## trigonal Hf4Se3Te5 [P3m1], P_{Se} center (site 3 of 3), x_P = 11.1%
PBE+D3(BJ) results
lattice parameter along the a axis: 3.806 Å
lattice constant c: 25.52 Å
average distance from the dopant site to its 3 nearest neighbors: 2.522 Å
relative change in volume per atom: -1.256 %

## trigonal HfZr2CN2 [P-3m1]
rev-vdW-DF2 results
electronic density of states near the Fermi level (within about 0.4 eV): 0.287 states/eV per atom

## orthorhombic Cs2S3 (cesium sulfide) [Cmc2_1], (100) surface, 11.4 Å slab
PBEsol results
E_surf: 0.19 J/m2

## monoclinic SnGe2SiO8 [P2]
SevenNet-0 (machine-learned potential) results
isotropic shear modulus μ (Hill approximation): 103.0 GPa
modulus of elasticity (Hill average): 265.5 GPa
Poisson's ratio (Hill): 0.288
longitudinal sound velocity vl (polycrystalline): 7.631 km/s
transverse wave speed cT in a polycrystalline solid: 4.161 km/s
θD^el: 646.4 K

## trigonal KTlBr2 (potassium thallium bromide) [P-3m1], (11-20) surface, 6.8 Å slab
PBEsol results
E_surf: 0.20 J/m2

## orthorhombic CsPbBr3 [Pnma], (010) surface, 4.5 Å film
PBEsol results
VBM depth below vacuum: 6.35 eV
measured: CsPbBr3 (orthorhombic perovskite, Pnma): ionisation energy = 5.61 eV (film, UPS)

## rhombohedral ThB2C [R-3m], N_{B} center, site fraction 1/12
r2SCAN results
lattice parameter along the a axis: 6.612 Å
lattice constant c: 11.64 Å
mean nearest-neighbor distance dNN of the dopant site: 1.464 Å
relative change in volume per atom: -1.259 %

## CdHgAsI [R3m], neutral I-on-Hg antisite, 28-atom cell, from the pure elements
WC results
remark: doubtful: it includes the strain energy of another functional's geometry
defect formation energy: -0.55 eV

## trigonal In2Ga2Se3Te [P3m1], Sb_{Te} center, site fraction 1/4
PBE+D3(BJ) results
remark: doubtful: the moment doesn't fit the electron count, so bands are partly filled on this k-mesh
net μ_spin per cell: 0.667 Bohr magnetons
highest spin magnetic moment among all atomic sites: 0.139 Bohr magnetons

## cubic Ag8S3O [F-43m]
SevenNet-l3i5 (machine-learned potential) results
remark: doubtful: the cell and its end members may not have kept one structure
excess enthalpy over a mechanical mixture of Pn-3m Ag2O and Pn-3m Ag2S: 47.09 meV atom⁻¹

## orthorhombic CrTaTe4 (chromium tantalum telluride) [Pmn2_1], sheet, 1-layer
rev-vdW-DF2 results
heat of formation: -0.13 eV/atom

## trigonal BeZnO2 (beryllium zinc oxide) [P3m1], (11-20) surface, 8.9 Å slab
HSE06 results
VBM depth below vacuum: 7.11 eV

## PdNiGe2 [Pmn21], (100) surface, 7.0 Å film
r2SCAN results
electronic density of states near the Fermi level (within about 0.2 eV): 0.452 states/eV per atom

## CsKH2F4 [I422]
PBEsol results
heat of formation: -2.31 eV/atom

## cubic intermetallic RuCoNiAl [F-43m]
PBEsol results
elastic modulus C12: 202.7 GPa
elastic modulus C44: 156.2 GPa
highest spin magnetic moment among all atomic sites: 0.969 Bohr magnetons
Poisson's ratio (Hill): 0.348

## trigonal CdHgSe2 (cadmium mercury selenide) [P3m1], (11-20) surface, 8.7 Å slab
LDA results
calculated bandgap: 1.05 eV